DFT results

r2SCAN meta-GGA gives a (110) film of Fe2Ge (about 11 Å thick, with Co for the outermost Fe) a work function of 4.64 eV.
DFT (PBEsol) predicts that the (110) facet of strontium boride (SrB6) (Pm-3m) (8.9 Å thick film) has a work function of 4.92 eV. In the lab, SrB6 (Pm-3m) shows a work function of 2.845 eV (polycrystal, thermionic effective work function).
HSE06 hybrid DFT predicts that a SrCuGe(11-20) slab (P-6m2) (8.3 Å thick film) has a work function of 3.38 eV.
HSE06 hybrid DFT gives a TiMnIrGe(110) slab (F-43m) (8.4 Å thick film) (remark: doubtful) a work function of 4.46 eV.
DFT-LDA gives the (10-10) surface of K4ZnSb2 (R-3m) (6.9 Å film) a work function of 2.85 eV.
HSE06 hybrid DFT predicts that a Nb3SiN(110) slab (Cmcm) (6.3 Å thick film) has a work function of 3.82 eV.
DFT (PBEsol) gives a Ba2SrAg(100) slab (Pnma) (12.7 Å thick film) a work function of 2.45 eV.
DFT-LDA gives the (111) facet of triplatinum tetroxide (Pt3O4) (Pm-3n) (8.1 Å thick film) a work function of 5.80 eV.
DFT (PBEsol) predicts that a (001) thin film of La3RhSe2 (film thickness ~9 Å, plane indexed on the ordered lattice) has a work function of 2.84 eV.
DFT (PBEsol) gives a Nb2PdAl3(10-10) slab (P63/mmc) (4.5 Å thick film) a work function of 4.25 eV.
r2SCAN meta-GGA predicts that a Mn2AlSi(110) slab (P4/mmm) (6.1 Å thick film) has a work function of 4.55 eV.
DFT (PBEsol) predicts that a (001) thin film of SrPd5Bi2 (~12 Å thick, indexed on the ordered crystal's axes, outermost Bi replaced by As) has a work function of 4.79 eV.
r²SCAN+SOC gives a ScHfZn2(110) slab (P4/mmm) (4.6 Å thick film) a work function of 3.70 eV.
BEEF-vdW gives the (110) surface of Sc5AuAl4 (P4/mmm) (9.5 Å film) a work function of 3.78 eV.
HSE06 hybrid DFT gives the (100) surface of TaPd (P4/nmm) (9.8 Å film) a work function of 3.94 eV.
r2SCAN meta-GGA gives a MoPt2Ge3(010) slab (Pmc21) (9.3 Å thick film) a work function of 4.27 eV.